Computed values

| crystal | symmetry | system | theory | remark | result | experiment |
|---|---|---|---|---|---|---|
| cubic perovskite rubidium zinc fluoride | Pm-3m | - | GGA-PBEsol | without LO-TO splitting | highest phonon wavenumber at q = 0 (without LO–TO splitting) 375 1/cm | - |
| zinc-blende ZnS | - | -1.5% [001] uniaxial strain | GGA-PBEsol | - | reciprocal of the direction-averaged inverse hole effective mass 0.396 m_0; strain energy 0.822 meV per atom; uniaxial stress (+ tensile, − compressive) -0.849 GPa | unstrained ZnS (zincblende, F-43m): hole mass = 0.59 m_e (300 K) |
| Zn2SSe | P3m1 | +1.6% biaxial strain in the (0001) plane | mBJ | - | theoretical E_g (direct) 3.112 eV | - |
| Ag2InGe | P4/mmm | - | SevenNet-0 (machine-learned potential) | - | softest optical mode frequency at q = 0 (negative if unstable) 37.90 1/cm | - |
| ordered Mg0.5Zn0.5S | P-4m2 | - | GGA-PBEsol | - | V/N 20.8 Å³ per atom | - |
| AlBAs2 | P-4m2 | +2% biaxial strain in the (001) plane, other dimensions held | GGA-PBEsol | - | mean nearest-neighbor separation 2.243 Å; shortest Al–neighbor distance in the first coordination shell 2.427 Å; longest Al–neighbour distance in the first coordination sphere 2.427 Å | - |
| platinum(II) sulfide | P42/mmc | +1% [001] uniaxial strain | GW (G₀W₀@PBEsol) | - | theoretical band-gap energy 1.13 eV | unstrained PtS (P42/mmc): optical gap = 1.4 eV (at an unstated temperature, by diffuse reflectance) |
| ZrMoSi2 | R-3m | on the lattice of ZrTaSi2 | r²SCAN | - | Debye temperature from elastic constants 377.8 K | - |
| CsCl-type ScRu | - | +1% biaxial strain in (001), no Poisson relaxation | PBEsol+SOC | - | density of states within about 0.2 eV of the Fermi energy 0.940 states/eV per atom; avg. Fermi velocity v_F 5.042 10⁵ m/s | - |
| ScInAl2N4 | R3m | - | GGA-PBEsol | - | B_0 223 GPa | - |
| ordered Mg0.5Zn0.5O | P4/mmm | +4.5% shear, axes [001] and [100] | GGA-PBEsol | - | average electron effective mass 0.24 m_0 | - |
| ordered GaP0.75As0.25 | P-4m2 | - | PET-OMAD-S (machine-learned potential) | - | B_0 74 GPa | - |